{"formula": "Zr2TiGa2 (100) surface", "sg": "P4/mbm, tetragonal", "case": "film thickness 3.5 Å", "xc": "r²SCAN", "density of states within about 0.2 eV of the Fermi level [states/eV per atom]": 0.768, "spin polarisation near the Fermi level [%]": -1.17, "largest spin moment on one atom [μB]": 1.657}
{"formula": "Hf3Zr2N4 (110) surface", "sg": "C2/m, monoclinic", "case": "film thickness 12.1 Å", "xc": "HSE", "calculated band gap [eV]": 0.00}
{"formula": "Sc5Ir4In (101) surface", "sg": "P4/mmm, tetragonal", "case": "film thickness 9.2 Å", "xc": "WC", "remark": "doubtful: it includes the strain energy of another functional's geometry", "surface energy [J/m2]": 2.07}
{"formula": "AlB2 (aluminium diboride)", "sg": "P6/mmm, hexagonal", "case": "(10-11) surface, film thickness 18.3 Å", "xc": "DFT-LDA", "density of states within about 0.2 eV of the Fermi level [states/eV per atom]": 0.098}
{"formula": "Ni3Cu (110) surface", "sg": "P4/mmm, tetragonal", "case": "film thickness 3.5 Å", "xc": "r2SCAN+SOC", "density of states within about 0.2 eV of the Fermi level [states/eV per atom]": 1.188, "largest spin moment on one atom [μB]": 0.809, "largest orbital moment on one atom, in size [μB]": 0.070}
{"formula": "ordered In0.5Ga0.5P (010) surface", "sg": "Cm, monoclinic", "case": "film thickness 4.0 Å", "experiment": "bulk In0.5Ga0.5P (alloy, F-43m): band gap 1.9 eV (295 K)", "xc": "r²SCAN", "calculated band gap [eV]": 2.13}
{"formula": "Ba2ScBiO6", "sg": "Fm-3m, cubic", "case": "Sn(Bi), 1/4 substitution", "xc": "HSE", "calculated widest gap near the Fermi level [eV]": 3.055, "calculated gap between filled and empty levels [eV]": 0.000, "largest spin moment on one atom [μB]": 0.108}
{"formula": "La3Pd8Cu", "sg": "Cm", "case": "neutral La vacancy (next to 1 Cu, 3 La and 12 Pd), 36-atom cell", "xc": "r2SCAN-L", "density of states within about 0.4 eV of the Fermi level [states/eV per atom]": 0.465}
{"formula": "Hf4GaGeC2", "sg": "P-6m2, hexagonal", "case": "Cl(C), 1/8 substitution", "xc": "r²SCAN", "substitution energy [eV]": 2.59}
{"formula": "Cd4SnS3Te2 (11-20) surface", "sg": "R3m, rhombohedral", "case": "film thickness 4.1 Å", "xc": "GGA-PBEsol", "remark": "doubtful: the cells may differ in a second way, such as a distortion that only some of them made, so their differences needn't come from the stated change", "surface energy [J/m2]": 0.18}
{"formula": "MgSnAt4", "case": "sheet", "xc": "HSE", "electron affinity [eV]": 3.34}
{"formula": "Zr2TiNi4Ge4", "sg": "Immm", "xc": "MACE-MPA-0 (machine-learned potential)", "shear modulus (Hill average) [GPa]": 81.75, "Young's modulus (Hill average) [GPa]": 208.5, "highest zone-centre vibration of the computed cell [cm⁻¹]": 285.4, "energy of mixing from Zr3Ni4Ge4 and Ti3Ni4Ge4 in the Immm structure [meV/atom]": 11.41, "Poisson's ratio (Hill average)": 0.275, "longitudinal speed of sound in a polycrystal [km/s]": 5.863}